Simulation summary

Q: What does PET-OMAD-S (machine-learned potential) give for tetragonal PtZnAl$_{4}$ in I422, #97 (+1.6% uniaxial strain along [001])?
A: The V/N is 16 Å³ per atom.

Q: What does DFT-PBE give for orthorhombic CoAuRuAl in Pmmm, #47 (at 9 GPa)?
A: The magnetization M is 0.6 μ_B/atom.

Task: estimate the PET-OMat-S (machine-learned potential) result for hcp La.
Answer: V/N 38 Å³ per atom
In experiments on La (Fm-3m), the volume is 37.30 Å³/atom (diffraction).

Q: What does PBE+D3(BJ) give for ZrPtS4 in P3m1?
A: The electron band mass is 0.59 m_e.

Task: estimate the PBEsol+D3(BJ) result for orthorhombic AlB$_{5}$N$_{6}$ in Amm2, #38 (at 4.5 GPa).
Answer: calculated band-gap energy 1.7 eV

Q: What does DFT-r2SCAN give for triclinic Co$_{2}$TlF$_{6}$ in P1, #1?
A: The largest on-site spin moment is 2.780 μB.

Task: estimate the r²SCAN+D3(BJ) result for Na4SSe in P4/mmm (-1% biaxial strain in the (001) plane) (remark: without LO-TO splitting).
Answer: maximum zone-center phonon frequency (no LO-TO splitting) 254 cm^-1

Q: What does DFT-PBEsol give for tetragonal HfZrGeTiO$_{8}$ in I$\bar{4}$, #82?
A: The K$_{0}$ is 220 GPa.